Computed values

When hexagonal Zr₅Ge₃ in P6₃/mcm is calculated with r2SCAN+rVV10, the E_coh is 6.16 eV per atom. When orthorhombic Bi₂I₄O₁₃ in P2₁2₁2₁ is calculated with HSEsol, the calculated E_g is 4.45 eV. We ran revPBE+D3 on A15 V3Ge in Pm-3n and found that its modulus of elasticity in shear (isotropic) is 59.2 GPa, its Young's modulus (isotropic average) is 162 GPa, its isotropic Poisson's ratio is 0.371, its C11 is 282 GPa, its C12 is 175 GPa and its C13 is 175 GPa. Experiment gives it a C11 of 286.6 GPa (A15, single crystal, 77 K) and a C12 of 104.2 GPa (single crystal, 300 K, ultrasonic pulse technique). We ran HSE06 on wurtz-kesterite Li₂ZnSnSe₄ and found that its calculated min. direct gap is 2.62 eV. Measurements on Li2ZnSnSe4 (Pc) find a band gap of 2.0 eV (powder, diffuse reflectance).